formula  space group  case  experiment  functional  result
Al4P3As  R3m  (11-20) surface, 7.9 Å film  -  hybrid DFT (HSE06)  calculated smallest direct gap 2.280 eV
Si2C  C2221, #20  -  -  DFT (PBE)  volume 12.4 Å³ per atom
ordered AlSe0.5S0.5  R3m, #160  neutral sulfur vacancy, calculated in a cell of 28 atoms  -  PBE+D3(BJ)  mean outward shift of the defect site's first shell of neighbours -0.237 Å; largest shift of a host atom 0.269 Å
ZnSe(110)  -  18.3 Å thick film  ionisation energy = 6.82 eV ((110) face)  DFT (PBE)  ionization energy 5.68 eV
Li2Ca  Fd-3m, #227  neutral calcium vacancy, calculated in a cell of 24 atoms  -  DFT (PBEsol)  density of states within about 0.4 eV of the Fermi level 0.720 states/eV per atom
cubic Laves phase ZrZn2  -  -  a = 7.41 Å (cubic)  DFT (PBE)  lattice constant a 7.401 Å
diamond (C)  -  germanium substitutional, site fraction 1/54  undoped C (diamond, Fd-3m): band gap = 5.4 eV (300 K)  GFN1-xTB (tight binding)  calculated widest gap near the Fermi level 5.561 eV; calculated gap between filled and empty levels 5.561 eV
ordered Mg0.5Zn0.5GeO3  R3, #146  neutral magnesium self-interstitial, 40-atom supercell, referenced to the pure elements  -  SevenNet-0 (machine-learned potential)  formation energy 1.73 eV
FeB-type TiSi  Pnma  (100) surface, 6.5 Å film  -  DFT (PBEsol)  mean distance to the nearest neighbour 2.427 Å; distance between the film's outermost nuclei 4.804 Å; shortest distance between two atoms 2.363 Å
Li2CdSiGe2(11-20)  R3m, #160  8.7 Å thick film  -  DFT (PBE)  surface energy 0.41 J/m²
Rb2SbCl6  Fm-3m  neutral O interstitial, 36-atom cell, from the pure elements  -  DFT (r2SCAN)  formation energy 0.36 eV
ordered ScAuSn0.25Ge0.75  P-43m, #215  -  -  PET-OMat-S (machine-learned potential)  shear modulus (Hill average) 35.87 GPa; Young's modulus (Hill average) 95.10 GPa; highest zone-centre vibration of the computed cell 237.2 cm⁻¹; energy of mixing from ScAuSn and ScAuGe in the F-43m structure 9.392 meV/atom; Poisson's ratio (Hill average) 0.325; longitudinal speed of sound in a polycrystal 4.043 km/s